First-principles data

lead hafnium titanium oxide (Pb2HfTiO6) (#123) / PBE0 / computed E_gap: 4.09 eV
O3-KCrS2, in the ferromagnetic phase / WC / computed E_gap: 1.16 eV
rhombohedral LaAlO3 (#167) / HSE06@PBE / computed E_gap: 5.86 eV [lab value: band gap = 5.6 eV (single crystal, optical measurement)]
Mo4GaSe4S4 (#8), -2.25% [001] uniaxial strain / PBEsol / computed E_gap: 0.00 eV
CuCdAsBr, nanosheet, keeping the CuZnAsBr lattice / PBEsol+SOC / computed E_gap: 0.00 eV
magnesium zinc oxide (MgZnO2) (#156), at 5 GPa / GW (G0W0 from PBE) / computed E_gap: 3.54 eV [lab value: MgZnO2 (alloy, P63mc): band gap = 4.5 eV (film)]
Al2PAs (#156), under biaxial strain of -4.5% in the (11-20) plane, other dimensions fixed / HSE06@PBE / computed E_gap: 1.71 eV
cubic SrTiO3, under biaxial strain of -3.6% in the (110) plane, other dimensions fixed / PBEsol / computed E_gap: 1.81 eV [lab value: unstrained SrTiO3 (perovskite, Pm-3m): band gap = 3.3 eV]